With LDA, we obtain for Pb3BiV3O12 (Cc) a volume per atom of 15.5 Å³ per atom.
With PBE0, we obtain for rock-salt potassium bromide (Fm-3m) a unit cell dimension a of 6.661 Å. When it is measured, a = 6.598 Å (fcc, 298 K).
Calculations on K6Yb3P5S20 (C2/c) with PBE+D3 yield an E_form of -1.00 eV per atom.
With MS2, we obtain for orthorhombic YTiO3 a unit cell dimension a of 5.707 Å, a unit-cell edge length b of 7.589 Å and a lattice parameter c of 5.309 Å. Experimentally, it has a = 5.679 Å (293 K, diffraction, on the paper's own axes).
Calculations on Sr2SnS3F2 (Pnma) with PBEsol yield a volume per atom of 20.4 Å³ per atom. As measured, it has a volume of 20.79 Å³/atom (diffraction).
Calculations on Nd3Te4 (I-43d) with revPBE (remark: 4f moments left out) yield a magnetic moment of 0.00 μB/atom.
With r2SCAN+rVV10, we obtain for β-sodium disulphide an E_form of -1.01 eV per atom. In the lab, it shows a formation enthalpy of -398 kJ/mol (powder, 298.15 K, experimental value quoted from the National Bureau of Standards tables).
Calculations on Ni3Ti-type HfPd3 with r²SCAN yield an atomization energy per atom of 5.55 eV per atom.